First-principles data

| Crystal | Space group | Case | Functional | Remark | Result | experiment |
|---|---|---|---|---|---|---|
| SbB2P3 | Cmcm | - | PBEsol | - | density of states within about 0.4 eV of the Fermi energy 0.299 states/eV per atom | - |
| MnCoNi$_2$ | Pmm2 | - | AM05 | - | density of states within about 0.4 eV of the Fermi energy 1.290 states/eV per atom; spin polarization near the Fermi level 14.31 %; maximum site-projected spin moment 2.752 Bohr magnetons | - |
| Ti$_5$Nb$_2$C$_3$N$_4$ | R3m | pressurized to 16 GPa | PBE | - | density of states within about 0.4 eV of the Fermi energy 0.327 states/eV per atom | - |
| CoNi4Si10 | I4/m | - | SCAN | - | density of states within about 0.4 eV of the Fermi energy 0.205 states/eV per atom | - |
| WMo$_2$N$_3$ | P-6m2 | - | PW91 | - | density of states within about 0.4 eV of the Fermi energy 0.460 states/eV per atom | - |
| FeCoSn$_2$ | P6/mmm | (0001) plane strained biaxially by +3.6% | PBEsol | - | density of states within about 0.4 eV of the Fermi energy 0.890 states/eV per atom; spin polarization near the Fermi level -11.98 %; maximum site-projected spin moment 2.158 Bohr magnetons | - |
| Co$_2$AsSb | Cm | - | revPBE | - | density of states within about 0.4 eV of the Fermi energy 0.655 states/eV per atom | - |
| Nb$_4$Se$_3$Te$_5$ | P3m1 | - | rev-vdW-DF2 | doubtful | density of states within about 0.4 eV of the Fermi energy 0.794 states/eV per atom | - |
| WMoGeSi$_3$ | Pm | (001) plane strained biaxially by -1% | optB88-vdW | - | density of states within about 0.4 eV of the Fermi energy 0.161 states/eV per atom | - |
| TiNiCo$_2$Si$_2$ | P2$_1$/c | shear strain of +3.6% between the [100] and [010] directions | PBEsol | - | density of states within about 0.4 eV of the Fermi energy 0.749 states/eV per atom; E$_{strain}$ 4.570 meV/atom; shearing stress 3.405 GPa | - |
| CoNi | R-3m | - | revTPSS | - | density of states within about 0.4 eV of the Fermi energy 1.086 states/eV per atom; spin polarization near the Fermi level -70.49 %; maximum site-projected spin moment 1.653 Bohr magnetons | CoNi (alloy, Fm-3m): ordered moment = 1.8 μB (for Co, neutron diffuse scattering) |
| Hf$_3$Nb$_5$C$_2$N$_6$ | Amm2 | - | PBE | - | density of states within about 0.4 eV of the Fermi energy 0.355 states/eV per atom | - |
| RbOs2O6 | Fd-3m | +2% biaxial strain in the (001) plane | WC | - | density of states within about 0.4 eV of the Fermi energy 0.608 states/eV per atom | - |
| Ge$_3$C | Cm | - | PBEsol | - | density of states within about 0.4 eV of the Fermi energy 0.162 states/eV per atom | - |
| TiSnS$_2$Se$_2$ | Cm | - | PBE | doubtful: the average over energy may be far from the value at the Fermi level itself, and can even change the other way | density of states within about 0.4 eV of the Fermi energy 0.261 states/eV per atom | - |
| TiNb$_3$O$_8$ | Immm | - | PBE | - | density of states within about 0.4 eV of the Fermi energy 0.429 states/eV per atom | - |
| Zr2SbSi3 | C2/m | on the lattice of Zr2GeSi3 | WC | - | density of states within about 0.4 eV of the Fermi energy 0.410 states/eV per atom | - |
| nickel monosilicide | Pnma | lattice parameters set to PtSi values | PBEsol | - | density of states within about 0.4 eV of the Fermi energy 0.383 states/eV per atom | - |
| ScTaPd$_2$Ga$_2$ | Pmc2$_1$ | - | r2SCAN+rVV10 | - | density of states within about 0.4 eV of the Fermi energy 0.629 states/eV per atom | - |
| TaNbC$_2$ | P3m1 | - | PBEsol | - | density of states within about 0.4 eV of the Fermi energy 0.326 states/eV per atom | - |
| ZrTa2Nb3N6 | Cm | +0.75% uniaxial strain along [001] | PBEsol | - | density of states within about 0.4 eV of the Fermi energy 0.276 states/eV per atom; E$_{strain}$ 0.926 meV/atom; axial stress under uniaxial loading (tensile positive) 3.641 GPa | - |
| Si$_3$C$_2$Ge | P3m1 | pressurized to 1.5 GPa | PBE | - | density of states within about 0.4 eV of the Fermi energy 0.187 states/eV per atom | - |
| Zr$_4$Cr$_3$N$_7$ | C2/m | - | AM05 | - | density of states within about 0.4 eV of the Fermi energy 0.362 states/eV per atom; spin polarization near the Fermi level 3.66 %; maximum site-projected spin moment 2.242 Bohr magnetons | - |
| Au$_2$ZnSnSe$_4$ | Aem2 | - | LDA | - | density of states within about 0.4 eV of the Fermi energy 0.298 states/eV per atom | - |
| CdCoO$_2$ | Pmc2$_1$ | ↑↓↑↓ spin stacking of (001) planes | PBE | doubtful | density of states within about 0.4 eV of the Fermi energy 0.408 states/eV per atom | - |
| RuCoPtSi$_6$ | Cmcm | - | PBEsol | - | density of states within about 0.4 eV of the Fermi energy 0.371 states/eV per atom | - |
| HfNb5N6 | Cmmm | - | LDA (VWN) | - | density of states within about 0.4 eV of the Fermi energy 0.444 states/eV per atom | - |
| Ni$_4$TiPbO$_8$ | F-43m | lattice parameters set to Ni$_4$TiGeO$_8$ values | RPBE | doubtful | density of states within about 0.4 eV of the Fermi energy 0.236 states/eV per atom; spin polarization near the Fermi level 29.44 % | - |
| LiFeNbO$_4$ | Imma | - | LDA | doubtful | density of states within about 0.4 eV of the Fermi energy 0.376 states/eV per atom; spin polarization near the Fermi level -75.05 % | - |
| W$_3$HfS$_8$ | P-6m2 | - | PBE | - | density of states within about 0.4 eV of the Fermi energy 0.094 states/eV per atom | - |
| FeNiB$_2$ | I-4m2 | - | LDA | - | density of states within about 0.4 eV of the Fermi energy 0.575 states/eV per atom; spin polarization near the Fermi level -41.33 %; maximum site-projected spin moment 0.904 Bohr magnetons | - |
| RuMn$_3$S$_8$ | R-3 | - | PBEsol | - | density of states within about 0.4 eV of the Fermi energy 0.504 states/eV per atom; spin polarization near the Fermi level -93.55 %; maximum site-projected spin moment 1.063 Bohr magnetons | - |